When the (110) surface of half-Heusler ScPtSb (F-43m) is calculated with r2SCAN, the work function Φ is 3.90 eV. When AlScO<sub>3</sub> (R3c, #161) is calculated with TASK, the calculated smallest vertical gap minus fundamental gap at the TASK level is 0.13 eV. When AlBO<sub>3</sub> (P6<sub>3</sub>22, #182) is calculated with r2SCAN, the optical permittivity ε<sub>opt</sub> is 3.10, the lowest optical phonon frequency ω<sub>opt</sub>(Γ) is 267 cm^-1 and the highest optical phonon frequency for q → 0 including the nonanalytic term is 1448 cm^-1. We ran r2SCAN on Mg<sub>2</sub>OS (Pmmn, #59) and found that its total magnetic moment per atom is 0.00 μ_B/atom. We ran HSE06 on ordered Hf<sub>0.5</sub>Zr<sub>0.5</sub>O<sub>2</sub> (P-4m2, #115) and found that its calculated E<sub>g</sub> is 5.97 eV. We ran HSEsol on NaCaBr5 (Pnma) and found that its formation enthalpy is -1.42 eV atom⁻¹. When BiSc<sub>3</sub>Sb<sub>2</sub> (P-3m1, #164) is calculated with r2SCAN, the formation enthalpy is -1.03 eV atom⁻¹. We ran Boltzmann equation in PBEsol on PdNiCs<sub>4</sub>SbP<sub>3</sub> (Amm2, #38) (temperature: 300) and found that its directionally averaged lattice thermal conductivity κ<sub>l</sub> at 300 K from the phonon BTE with PBEsol force constants is 0.25 W/mK, its lowest directional κ<sub>L</sub> at 300 K from the PBEsol phonon Boltzmann transport equation is 0.17 W/mK, its lattice thermal conductivity anisotropy κ<sub>max</sub>/κ<sub>min</sub> at 300 K (PBEsol, BTE) is 1.72, its mean frequency-normalised phonon broadening at 300 K from Boltzmann transport with the PBEsol functional is 7.20 % and its κ<sub>C</sub>/(κ<sub>P</sub> + κ<sub>C</sub>) at T = 300 K (PBEsol phonon BTE) is 51.34 %. When SnMgN2 (alloy, Fm-3m) is measured, the band gap is 2.3 eV. We ran HSE06 on SnMgN<sub>2</sub> (Cmmm, #65) and found that its calculated E<sub>g</sub>^dir is 1.99 eV, its density ρ is 4.92 g/cm^3 and its energy above the lowest-energy combination of other phases is 53 meV atom⁻¹. We ran r2SCAN+U on ZnNi<sub>3</sub>O<sub>8</sub>Se<sub>2</sub> (R-3m, #166) and found that its density ρ is 5.20 g/cm^3 and its energy above the lowest-energy combination of other phases is 97 meV atom⁻¹. When HgSbP (P3m1) is calculated with r2SCAN, from the optical spectrum, the free-carrier plasma energy is 5.06 eV. We ran Boltzmann equation in the hybrid HSE06 on V<sub>2</sub>BiGdO<sub>8</sub> (I-4m2, #119) and found that its wave-like tunneling fraction of κ<sub>L</sub> at 300 K from the Boltzmann transport equation with HSE06 is 14.86 % and its mean relative phonon linewidth at 300 K (HSE06) is 3.8 %. When TiFe<sub>2</sub>O<sub>5</sub> (C2/c, #15) is calculated with r2SCAN+U, the bulk elastic modulus is 205 GPa. We ran r2SCAN on V2GaC (P63/mmc) and found that its shear modulus is 133 GPa and its E-modulus is 322 GPa. We ran r2SCAN on CrMo<sub>2</sub>B<sub>6</sub>P<sub>12</sub> (P-62m, #189) (temperature: 300) and found that its c-axis phonon thermal conductivity κ<sub>ph</sub> at T = 300 K (Boltzmann transport equation, r²SCAN meta-GGA) is 53.23 W/mK. We ran r2SCAN+DMFT at 600 K with a fixed double counting on Au<sub>6</sub>VLi (Fm-3m, #225) (double counting: fixed, bands: r2scan, kelvin: 600) and found that its relative change in resistivity for a tenfold reduction in the assumed scattering rate is 14 %, its thermoelectric power factor S²σ of the paramagnetic phase at 600 K from DMFT is 0.2 μW/(cm K²) and its paramagnetic DMFT electronic thermal conductivity at 600 K is 21.0 W/mK.